compound  symmetry  system  method  cell volume per atom [A^3/atom]  expt.
half-Heusler MgPtSb  -  (110) in-plane biaxial strain of +1%  r²SCAN  21.0  -
Mg$_2$NiIr  Fm$\bar{3}$m  -  revTPSS  14.2  -
La2O2S  Pnnm  -  OFR2  19.3  La2O2S (P-3m1): volume 19.70 Å³/atom (diffraction)
ZnCd$_3$Sb$_4$P$_4$  P1  -  r2SCAN+SOC  25.8  -